Compound; Space group; Case; Theory; Atomic volume [Å³ per atom]; experiment
Li2SbNbO6; R-3; +0.75% uniaxial strain parallel to [0001]; PBEsol; 10.5; -
α-Si3N4; P31c; +1.6% biaxial strain in the (10-10) plane; PET-OMat-S (machine-learned potential); 10.9; unstrained Si3N4 (P31c): volume 10.49 Å³/atom (diffraction)